DFT results

At the DFT-HSE06 level, orthorhombic cadmium zirconium oxide CdZrO3 (#62) (in the CaZrO3 lattice) shows a computed smallest valence-to-conduction band gap at the same k-point of 4.082 eV. According to HSE12, tetragonal Pb2LiCuS2F2 (#115) has a computed smallest valence-to-conduction band gap at the same k-point of 2.227 eV. At the GW (G0W0@r2SCAN) level, rhombohedral LiNCO (#160) shows a computed smallest valence-to-conduction band gap at the same k-point of 8.261 eV. According to PBEsol0, β-InSe (#194) (+2% biaxial (0001) strain at constant perpendicular cell length) has a computed smallest valence-to-conduction band gap at the same k-point of 1.317 eV. In experiments on unstrained InSe (P63/mmc), the band gap is 1.28 eV. At the DFT-PBEsol level, orthorhombic Al2GaP2As (#44) shows a computed smallest valence-to-conduction band gap at the same k-point of 1.522 eV. According to DD-RSH-CAM, monoclinic C2H6Mg (#14) has a computed smallest valence-to-conduction band gap at the same k-point of 4.934 eV. According to DD-PBE0, monoclinic hafnium aluminum fluoride HfAl2F8 (#12) ((010) plane strained biaxially by +1%) has a computed smallest valence-to-conduction band gap at the same k-point of 5.853 eV. At the BLYP level, CaNb2S6 (C2/m) (-1% uniaxial strain along [100]) shows a computed smallest valence-to-conduction band gap at the same k-point of 1.059 eV. According to DFT (LDA), trigonal ordered Hg0.25Cd0.75S0.875Se0.125 (#156) ((11-20) plane strained biaxially by -1%) has a computed smallest valence-to-conduction band gap at the same k-point of 0.344 eV. According to DFT-PBEsol, hexagonal copper cobalt sulfide CuCoS2 (#194) has a computed smallest valence-to-conduction band gap at the same k-point of 0.584 eV. At the DD-RSH-CAM level, trigonal indium zirconium chloride In2ZrCl6 (#164) (in the In2TiCl6 lattice) shows a computed smallest valence-to-conduction band gap at the same k-point of 4.276 eV. At the r2SCANh level, HfClI3 (P63mc) (on the lattice of TiClI3) shows a computed smallest valence-to-conduction band gap at the same k-point of 3.978 eV. At the DFT-r2SCAN level, monoclinic ordered Cs0.5Rb0.5KPtTe2 (#5) shows a computed smallest valence-to-conduction band gap at the same k-point of 1.517 eV. At the HSE06+D3 level, triclinic C28H30O2S2 (#2) (at a pressure of 4 GPa) shows a computed smallest valence-to-conduction band gap at the same k-point of 1.325 eV and an orientationally averaged effective hole mass (harmonic average) of 1.519 m_0. According to DFT-HSE06, rhombohedral TlICl6 (#166) has a computed smallest valence-to-conduction band gap at the same k-point of 2.889 eV. According to AM05, monoclinic YSbCu2Te4 (#10) has a computed smallest valence-to-conduction band gap at the same k-point of 0.930 eV. At the OFR2 level, rhombohedral perovskite LaGaO3 shows a computed smallest valence-to-conduction band gap at the same k-point of 3.945 eV. Experiment gives LaGaO3 (orthorhombic perovskite, Pnma) a band gap of 4.4 eV. At the DD-r2SCANH level, trigonal SrTaSbO6 (#149) shows a computed smallest valence-to-conduction band gap at the same k-point of 6.049 eV. At the DFT-r2SCAN level, hexagonal lead cadmium selenide PbCdSe2 (#186) (-4.5% strain along the [11-20] axis, no transverse cell relaxation) shows a computed smallest valence-to-conduction band gap at the same k-point of 1.647 eV. According to DFT-HSE06, PbMg5S4Se2 (P3m1) has a computed smallest valence-to-conduction band gap at the same k-point of 2.440 eV. At the DFT-HSE06 level, rhombohedral cadmium hafnium fluoride CdHfF6 (#148) shows a computed smallest valence-to-conduction band gap at the same k-point of 8.463 eV. At the DFT-PBEsol level, double perovskite Ba2MgUO6 shows a computed smallest valence-to-conduction band gap at the same k-point of 2.131 eV. According to AM05, orthorhombic SrPtS2O (#63) (remark: doubtful: the gap is so narrow that the bands may be crossed or inverted) has a computed smallest valence-to-conduction band gap at the same k-point of 0.519 eV. According to DFT-HSE06, tetragonal ordered Hg0.4Zn0.6S0.8Se0.2 (#119) has a computed smallest valence-to-conduction band gap at the same k-point of 1.751 eV.